- CaAgAs (No. 186): DFT (LDA) mean atomic volume 20 Å³ per atom; vs measured: CaAgAs (P-62m): volume 21.32 Å³/atom (diffraction)